| compound | space group | system | method | remark | result | lab value |
|---|---|---|---|---|---|---|
| scheelite-type KTcO4 | - | - | PBEsol | - | volume 17 Å³ per atom | volume 16.99 Å³/atom (diffraction) |
| zinc-blende CdTe | - | under an applied pressure of 1 GPa | PBEsol | - | lattice constant a 6.443 Å; density 5.959 g/cm³; mean distance to the nearest neighbour 2.790 Å; shortest distance from Cd to its first shell of neighbours 2.790 Å; longest distance from Cd to its first shell of neighbours 2.790 Å; change in volume -2.243 % | CdTe (F-43m) at ambient pressure: density 5.86 g/cm³ (300 K); CdTe (zincblende (B3), F-43m) at ambient pressure: a = 6.44 Å |
| rock-salt MgS | Fm-3m, #225 | under an applied pressure of 10 GPa | PBEsol | without LO-TO splitting | highest zone-center phonon 315 cm⁻¹ | MgS (Fm-3m) at ambient pressure: highest zone-centre phonon 240 cm⁻¹ (infrared spectroscopy) |
| nickeline (NiAs) | P63/mmc | - | LDA | - | volume 14 Å³ per atom | volume 14.07 Å³/atom (diffraction) |
| TlLuS2 | R-3m | - | rev-vdW-DF2 | - | volume 25 Å³ per atom | - |
| ZnSiN2 | P3m1, #156 | - | PET-OMat-S (machine-learned potential) | without LO-TO splitting | highest zone-center phonon 976 cm⁻¹ | - |
| TiNbMoAl | F-43m, #216 | - | r2SCAN | - | calculated band gap 0.0 eV | - |
| ZrSiO4 | I4_1/amd, #141 | under an applied pressure of 20 GPa | PBEsol | - | calculated smallest direct gap 5.488 eV | - |